Calculated properties

Si4GeC3 in P-43m, Ga substituting for Si, 12.5% Ga by PBE → density of electronic states g(E) within roughly 0.4 eV on either side of the Fermi level 0.209 states/eV per atom
β-Ga₂O₃ in C2/m, (100) surface, d_slab = 11.9 Å by HSE06@PBE → electron affinity χ 4.39 eV; vs observed: electron affinity = 4 eV (single crystal, (100) face, photoemission spectroscopy)
HfZrGe₂S₂ in P4mm, V_Zr⁰, 24-atom cell, μi = μi(pure element) by PBE → defect formation energy 3.44 eV
wurtzite CdTe in P6₃mc, (101̄0) surface, d_slab = 11.8 Å by LDA → ionisation energy 5.39 eV; vs observed: CdTe (phase not stated): ionisation energy = 5.78 eV (photothreshold)
barium lanthanum arsenide Ba₃LaAs₂ in Immm by r²SCAN → ΔEf -1.04 eV atom⁻¹
tin germanide SnGe in Imm2, In_Sn (site 1 of 5), doped with 10% indium by RPBE (remark: doubtful) → density of electronic states g(E) within roughly 0.4 eV on either side of the Fermi level 0.153 states/eV per atom
magnesium cadmium iodide MgCdI₄, V_I⁰ (next to 1 Cd and 2 Mg) in a sheet, 36-atom cell, μi = μi(pure element) by PBEsol → defect formation energy 2.84 eV
zirconium tin carbide ZrSn₃C₄ in P4̄3m by PBE → calculated band gap Eg 1.69 eV